First-principles data

AM05 run on cubic strontium cobaltite, magnetic moments reversed on every other (111) plane finished: largest spin moment on one atom = 1.733 μB; vs observed: SrCoO3 (cubic perovskite, Pm-3m): ordered moment = 2.5 μB (single crystal, for Co, high-pressure synthesis)
PET-OMat-S (machine-learned potential) run on PdNiZn2 (space group Pmmm) finished: volume = 13 Å³/atom
DFT-PBEsol run on Ag3Mo (space group Fm-3m) (remark: not the ground state) finished: volume = 16 Å³/atom
DFT (LDA) run on MoSTe (space group R3m), -2.4% biaxial strain parallel to (0001), zero out-of-plane strain finished: energy relative to the unstrained cell = 18.98 meV/atom, mean in-plane stress, positive in tension = -6.340 GPa
DFT (LDA) run on Nd2CuO4 (space group I4/mmm), -0.75% uniaxial strain along [001] finished: volume = 12 Å³/atom; vs observed: unstrained Nd2CuO4 (I4/mmm): volume = 13.57 Å³/atom (293 K, diffraction)
DFT-HSE06 run on Ba2SrWO6 (space group R-3), +0.5% uniaxial strain along [0001] finished: computed smallest direct gap = 4.454 eV
vdW-DF2 run on NaAgLi2H8N4 (space group C2), +1.2% [001] uniaxial strain finished: mean electron effective mass = 0.56 m_e
DFT-PBEsol run on CaPbHf2O6 (space group Pmm2) finished: density = 8.321 g/cm³, mean distance to the nearest neighbour = 2.113 Å, lattice constant a = 4.069 Å, lattice constant b = 8.165 Å, lattice constant c = 4.206 Å, mean distance from the Ca site to its 12 nearest neighbours = 2.876 Å
PBE+D3(BJ) run on titanium(IV) sulfide (TiS2) (space group P-3m1), +3% biaxial strain parallel to (0001), zero out-of-plane strain finished: lowest optical phonon at the zone centre (negative if imaginary) = 130.9 cm⁻¹
MACE-MPA-0+D3(BJ) (machine-learned potential) run on InGa2Al2N5 (space group R3m), +3% [1-100] uniaxial strain finished: energy relative to the unstrained cell = 7.994 meV/atom, uniaxial stress, positive in tension = 7.409 GPa
DFT-PBE run on Ga7P6As (space group R3m) finished: volume = 21 Å³/atom
PET-OMAD-S (machine-learned potential) run on AlIn3O6 (space group R3), -3% biaxial strain parallel to (10-10), zero out-of-plane strain finished: energy relative to the unstrained cell = 26.59 meV/atom, mean in-plane stress, positive in tension = -13.03 GPa